compound & space group & method & remark & result & lab value \\
\hline
ScIr3B2 & P6/mmm, hexagonal & r2SCAN & - & formation energy -0.7 eV/atom & - \\
YNiGe2 & Cmcm, orthorhombic & r2SCAN & - & net magnetic moment 0.0 μB/atom & - \\
alpha-Zr2N2S & - & r2SCAN & - & volume 15 Å³/atom & volume = 14.43 Å³/atom (diffraction) \\
PbAsO3Br & R-3 & a calculation of effective masses (r²SCAN on HSE06+D3's structure, without spin-orbit coupling) & - & hole mass in the lightest direction 1.28 mₑ; hole mass in the heaviest direction 1.57 mₑ; holes' distance to the next band at their edge 0.58 eV; electrons' least distance to the next band, among the states near their edge 1.23 eV; holes' least distance to the next band, among the states near their edge 0.26 eV & - \\
SnS2 & Fd-3m, cubic & HSE06+D3 & - & calculated least direct gap 2.19 eV; density 4.54 g/cm³; energy above competing phases -77 meV/atom & SnS2 (CdI2 type (C6), P-3m1): smallest direct gap = 2.88 eV (direct transition, optical absorption); SnS2 (hexagonal, P-3m1): density = 4.5 g/cm³ \\
K2LiYH6 & Fm-3m & r2SCAN & - & volume 16 Å³/atom & - \\
Pd4P & P-421c & r2SCAN & - & net magnetic moment 0.0 μB/atom & - \\
Cu with 0.105% Zr, 120 nm grains and Σ5(310) boundaries & - & PBE & - & activation energy of the metal in the covered boundary 1.36 eV; segregation energy -1.80 eV & - \\
WAs2 & C2/m, monoclinic & PBEsol & - & net magnetic moment 0.0 μB/atom & - \\
BCl3 at 120 °C & - & B3LYP-D3(BJ) energies with OrbMol vibrations in transition-state theory and a hole-coating simulation & - & log10 of the slower surface's coated share -3.95 & - \\
(Cd, Ge)-codoped CuGaS2 (10^19 and 10^19.1 cm⁻³, respectively) grown with copper share 0.9 and anion share 1 at 600 °C & - & VASP (PBEsol) & - & log10 of the compensating charge per cm³ 18.04; supersaturation -0.209 eV & - \\
C in Al9Ga27N36 & - & HSE06 level and multiphonon plus radiative capture, with detailed balance & - & DLTS peak temperature 503 K & - \\
SrRhGa & P4/nmm, tetragonal & r²SCAN+rVV10 & - & net magnetic moment 0.0 μB/atom & - \\
antifluorite Ir2P & - & r2SCAN & - & density 16.16 g/cm³; energy above competing phases -61 meV/atom; cohesive energy 6.35 eV/atom; states at Fermi level 0.25 per eV per atom & density = 16.163 g/cm³ (x-ray) \\
Pb2ZnSi2O7 & P-421m & HSE06 & - & calculated least direct gap 4.05 eV & - \\
SrThSb & I4/mmm, tetragonal & r²SCAN+rVV10 & - & net magnetic moment 0.0 μB/atom & - \\
ZrTiO2 & P-6 & r2SCAN & - & density 6.19 g/cm³; energy above competing phases 61 meV/atom; cohesive energy 6.82 eV/atom; states at Fermi level 0.06 per eV per atom & - \\
HgTi(AsO4)2 & C2/m, monoclinic & r²SCAN+rVV10, averaged at 300 K & - & mean hole mass 2.23 mₑ & - \\
GaSe:Cd ([Cd] = 10^17.5 cm⁻³, growth temperature 700 °C, anion share 1) & - & VASP (PBEsol with hybrid band edges) & in holes, at the solubility limit & log10 of the doping limit per cm³ 16.30 & - \\
CsRuCuAs2 & I-4m2, tetragonal & r²SCAN+rVV10 & - & volume 24 Å³/atom & - \\
Th2Au(001) surface & I4/mcm, tetragonal & PBE & - & surface energy 1.1 J/m2 & - \\
fcc LaH3(110) surface & - & r²SCAN+rVV10 & - & surface energy 1.0 J/m2 & - \\
VGa2 & I4_1/amd, tetragonal & r2SCAN & - & formation energy -0.2 eV/atom & - \\
GaAs:Zn ([Zn] = 10^19.2 cm⁻³, growth temperature 800 °C, anion share 0.94) & - & HSE (33% exact exchange) defect energies in mass action & - & log10 of the holes per cm³ 19.16; log10 of the solubility per cm³ 19.60; supersaturation -0.167 eV & - \\
La2Ru2Ge(001) surface & Immm, orthorhombic & r2SCAN & - & surface energy 0.8 J/m2 & - \\
InCl & P4/nmm, tetragonal & r²SCAN+rVV10 & - & formation energy -1.0 eV/atom & InCl (II): formation enthalpy = -44.5 kcal/mol (298 K) \\
Sc2CF2 & P-3m1, trigonal & HSE06 & - & calculated least direct gap 2.37 eV & - \\
MnTh2N3 & Immm & r2SCAN & - & formation energy -1.6 eV/atom & - \\
AcIr2B2 & Fddd, orthorhombic & PBE & - & density 13.09 g/cm³; cohesive energy 6.85 eV/atom; states at Fermi level 0.38 per eV per atom & - \\
YTaON2 & Cmcm, orthorhombic & r2SCAN & - & density 8.72 g/cm³; cohesive energy 7.07 eV/atom & - \\
Pb(OH)2 & P2_1/m, monoclinic & r²SCAN+rVV10 & - & formation energy -1.1 eV/atom & Pb(OH)2 (orthorhombic): formation enthalpy = -514.6 kJ/mol (298 K) \\
niobium-doped WSe2 with a dopant concentration of 10^20.52 cm⁻³, annealed at 1050 °C after growth at 1075 °C, an anion share of 0.8 and a hydrogen partial pressure of 10^−1 bar & - & VASP (PBEsol with hybrid band edges) & - & log10 of the holes per cm³ 20.52; acceptor level 0.139 eV; log10 of the solubility per cm³ 20.78; supersaturation -0.155 eV & - \\